Calculated properties

According to DFT-r2SCAN, Cu3Se2 (Cmm2) (-3.6% biaxial strain in the (001) plane) has a density of states within about 0.2 eV of the Fermi energy of 0.761 states/eV per atom, a ΔE vs. the undeformed cell of 10.32 meV atom⁻¹ and a mean in-plane stress (negative in compression) of -2.552 GPa.
At the DFT-PBEsol level, Ti (P6/mmm) shows a density of states within about 0.2 eV of the Fermi energy of 0.949 states/eV per atom, an average electron speed at the Fermi level of 2.322 10⁵ m/s, a direction-averaged Drude plasma frequency of 3.269 eV, an in-plane Drude plasma frequency of 3.247 eV, an intraband plasma frequency ωp (E ∥ c) of 3.312 eV and a bulk resistivity × MFP, directional mean of 13.91 10⁻¹⁶ Ω m². When Ti (P63/mmc) is measured, the plasma energy is 2.52 eV (Drude fit by eye to infrared optical constants).
At the DFT-PBE level, Au (Fm-3m) (at 4 GPa) shows a density of states within about 0.2 eV of the Fermi energy of 0.269 states/eV per atom and an average electron speed at the Fermi level of 14.01 10⁵ m/s.
According to DFT-r2SCAN, Re2V2TaSc (Imm2) (+2.25% shear strain between [001] and [010]) has a density of states within about 0.2 eV of the Fermi energy of 0.408 states/eV per atom.
At the DFT-PBEsol level, CsCl-type AlRu (-3% uniaxial strain along [001]) shows a density of states within about 0.2 eV of the Fermi energy of 0.748 states/eV per atom, an average electron speed at the Fermi level of 5.794 10⁵ m/s, a ΔE vs. the undeformed cell of 9.675 meV atom⁻¹ and a tension-positive uniaxial stress of -7.892 GPa.
At the DFT-PBE level, YLaTe6 (Amm2) (+2.4% biaxial strain in the (001) plane) (remark: doubtful) shows a density of states within about 0.2 eV of the Fermi energy of 0.324 states/eV per atom.
At the SCAN level, Ti2IrPtSi4 (Pm) (-3% biaxial strain in the (100) plane) shows a density of states within about 0.2 eV of the Fermi energy of 0.376 states/eV per atom, a ΔE vs. the undeformed cell of 25.61 meV atom⁻¹ and a mean in-plane stress (negative in compression) of -9.910 GPa.
According to DFT (LDA), Cu2SeTe (P-6m2) (+0.8% uniaxial strain along [0001]) has a density of states within about 0.2 eV of the Fermi energy of 0.543 states/eV per atom and an average electron speed at the Fermi level of 6.828 10⁵ m/s.
At the DFT-PBE level, cubic BaFeO3 (Pm-3m) shows a density of states within about 0.2 eV of the Fermi energy of 0.228 states/eV per atom, a spin polarisation in the vicinity of the Fermi level of -21.03 % and a maximum spin magnetic moment on a single atom of 2.818 μB.
At the DFT (LDA) level, GaBPAs (P3m1) (-0.8% biaxial strain in the (0001) plane) shows a density of states within about 0.2 eV of the Fermi energy of 0.141 states/eV per atom, a ΔE vs. the undeformed cell of 1.649 meV atom⁻¹ and a mean in-plane stress (negative in compression) of -1.734 GPa.
At the DFT-PBEsol level, HfTi2CN2 (P3m1) (+2.4% biaxial strain in the (0001) plane, other dimensions held) shows a density of states within about 0.2 eV of the Fermi energy of 0.360 states/eV per atom, a ΔE vs. the undeformed cell of 23.36 meV atom⁻¹ and a mean in-plane stress (negative in compression) of 14.38 GPa.
According to BLYP, TiHfCs2Br6 (P-3m1) has a density of states within about 0.2 eV of the Fermi energy of 0.300 states/eV per atom, a spin polarisation in the vicinity of the Fermi level of -16.73 % and a maximum spin magnetic moment on a single atom of 1.216 μB.
At the WC level, ZrTi2VN4 (P2/m) shows a density of states within about 0.2 eV of the Fermi energy of 0.440 states/eV per atom, a spin polarisation in the vicinity of the Fermi level of 0.54 % and a maximum spin magnetic moment on a single atom of 0.759 μB.
At the LAK level, PbSi3C2Ge2 (Cm) shows a density of states within about 0.2 eV of the Fermi energy of 0.218 states/eV per atom.
According to PBE+D3(BJ), WNbS2Se2 (P3m1) (+3% biaxial strain in the (0001) plane) has a density of states within about 0.2 eV of the Fermi energy of 0.498 states/eV per atom, a ΔE vs. the undeformed cell of 23.99 meV atom⁻¹ and a mean in-plane stress (negative in compression) of 6.453 GPa.
According to DFT-PBEsol, Sn2FeMn5 (Amm2) (-1% uniaxial strain along [010]) has a density of states within about 0.2 eV of the Fermi energy of 0.803 states/eV per atom, a spin polarisation in the vicinity of the Fermi level of 19.97 %, a maximum spin magnetic moment on a single atom of 1.599 μB, a ΔE vs. the undeformed cell of 0.879 meV atom⁻¹ and a tension-positive uniaxial stress of -2.173 GPa.
At the rev-vdW-DF2 level, TaWSe2Te2 (P-6m2) (-0.8% uniaxial strain along [1-100]) shows a density of states within about 0.2 eV of the Fermi energy of 0.552 states/eV per atom, a ΔE vs. the undeformed cell of 0.726 meV atom⁻¹ and a tension-positive uniaxial stress of -1.070 GPa.
According to r2SCAN+rVV10, TaN (P6_3/mmc) has a density of states within about 0.2 eV of the Fermi energy of 0.146 states/eV per atom.
At the DFT-PBEsol level, AuCo3Sn4 (C2/m) shows a density of states within about 0.2 eV of the Fermi energy of 0.613 states/eV per atom.
According to DFT-PBE, PtNi3Ge4 (Pm) has a density of states within about 0.2 eV of the Fermi energy of 0.356 states/eV per atom.
According to DFT-PBEsol, Al3CoTi2 (P4mm) (at 2.5 GPa) has a density of states within about 0.2 eV of the Fermi energy of 0.780 states/eV per atom.
According to DFT-PBEsol, Al3NiCuIr (P4mm) has a density of states within about 0.2 eV of the Fermi energy of 0.233 states/eV per atom, a direction-averaged Drude plasma frequency of 4.463 eV, an in-plane Drude plasma frequency of 4.980 eV, a bulk resistivity × MFP, directional mean of 18.65 10⁻¹⁶ Ω m², a (ρλ)_ab of 15.08 10⁻¹⁶ Ω m² and a ρ0 × λ (∥ c) of 35.40 10⁻¹⁶ Ω m².
According to DFT-PBEsol, TiBaTe3 (Pm) (remark: doubtful) has a density of states within about 0.2 eV of the Fermi energy of 0.295 states/eV per atom.
According to DFT-PBE, In3NSb2 (P3m1) has a density of states within about 0.2 eV of the Fermi energy of 0.257 states/eV per atom.